compound  symmetry  case  theory  remark  result  observed
TaNb2CrN2 (100)  P4/nmm  9.2 Å thick  DFT-PBEsol  -  vacuum work function 3.87 eV  -
Hf5Ru4Ni (110)  P4/mmm  6.8 Å thick  DFT-r2SCAN  -  surface energy 2.31 J m⁻²  -
Al5N2PSb2  Imm2  -  DFT-HSE06  -  computed bandgap energy 0.00 eV  -
SrNiSn3  I4mm  Zr_{Sr} defect, substituted fraction x = 1/5  rev-vdW-DF2  doubtful: it includes the strain energy of another functional's geometry  substitutional energy 2.29 eV  -
WN  Pm-3m  -  PET-OMat-S (machine-learned potential)  -  atomic volume 11.7 Å^3/atom  WN (P-6m2): volume 10.23 Å³/atom (diffraction)
Ba2Au3  R-3m  neutral V_{Ba} defect, 35-atom host supercell  DFT-HSE06  -  density of states within about 0.4 eV of the Fermi energy 0.445 states/eV per atom  -
PuBi (plutonium bismuthide)  Fm-3m  (110) face, 11.1 Å thick  DFT (LDA)  not the ground state  magnetic moment per atom 2.57 Bohr magnetons per atom  -
BSF  P2_1/m  neutral S_{i} defect, 24-atom host supercell  r2SCAN+D3(BJ)  -  maximum host-atom displacement Δr_max 1.635 Å  -
BaCoSi (100)  P4/nmm  7.8 Å thick  DFT-r2SCAN  -  magnetic moment per atom 0.12 Bohr magnetons per atom  -
1T-titanium(IV) selenide  -  Lu_{Ti} defect, 11.1% Lu-doped  DFT-PBEsol  -  density of states within about 0.4 eV of the Fermi energy 0.283 states/eV per atom  -
SrPt3Si2  P6/mmm  Sb_{Si} defect, 16.7% Sb-doped  DFT (LDA)  -  density of states within about 0.4 eV of the Fermi energy 0.487 states/eV per atom  -
YSb7  Cm  middle pair  DFT-HSE06  doubtful: it includes the strain energy of another functional's geometry  pair association energy (negative favors association) -0.442 eV  -